Simulation summary

| Compound | Space group | Case | Theory | Remark | Result | lab value |
|---|---|---|---|---|---|---|
| CoPdP | P4/nmm, #129 | - | GGA-PBEsol | - | formation enthalpy -0.69 eV/atom | - |
| BaScGeF | P4/nmm, #129 | +2% biaxial strain in the (110) plane | r²SCAN | doubtful | direction-averaged optical dielectric constant 7.966; n_∞ (orientational average) 2.822 | - |
| Cs2LaAgI6 | P-3m1 | - | r2SCAN+D4 | without LO-TO splitting | highest phonon wavenumber at q = 0 (without LO–TO splitting) 150 cm^-1 | - |
| CsRbLi2Se2 | P4mm, #99 | - | optB88-vdW | - | calculated direct band gap 2.333 eV | - |
| MgZnNa2F6 | Fm-3m, #225 | - | PET-MAD-S 1.6 (machine-learned potential) | - | mean atomic volume 12.1 Å³/atom | - |
| Tl2PdHgBr6 | C2/m, #12 | - | SevenNet-l3i5 (machine-learned potential) | without LO-TO splitting | highest phonon wavenumber at q = 0 (without LO–TO splitting) 242 cm^-1 | - |
| TiCu2Al | P2/m, #10 | - | SevenNet-l3i5 (machine-learned potential) | - | mean atomic volume 14.1 Å³/atom | TiCu2Al (Fm-3m): volume = 13.66 Å³/atom (diffraction) |
| Mg2CdZn2S5 | R3m, #160 | - | r²SCAN | - | average electron effective mass 0.22 mₑ | - |
| Mg2YBiO6 | R3, #146 | - | HISS | - | calculated E_g 4.74 eV | - |
| Rb2K2AuICl2 | P2/m | - | SOGGA | - | average electron effective mass 0.61 mₑ | - |
| CaY2GeO6 | R-3, #148 | - | GGA-PBEsol | - | lowest zone-centre optic mode frequency (negative when imaginary) 157.1 cm^-1 | - |
| NbMoAl10 | P312 | - | r²SCAN | - | D(E) averaged from about 0.4 eV below to about 0.4 eV above E_F 0.381 states/eV per atom | - |
| wurtzite BeTe | P63mc, #186 | -0.75% biaxial strain in the (11-20) plane | vdW-DF3-opt1 | - | mean atomic volume 22.1 Å³/atom | - |
| ZrWTiN2 | Cc | - | GGA-PBEsol | doubtful | electron-phonon resistivity at 300 K 71.8 μΩ-cm | - |
| Pd4Ag4AlGa | Cmmm, #65 | - | DFT-LDA | - | D(E) averaged from about 0.4 eV below to about 0.4 eV above E_F 0.274 states/eV per atom | - |
| Sr2ZnBi2 | Cmc21, #36 | - | vdW-DF-cx | - | mean atomic volume 32.8 Å³/atom | - |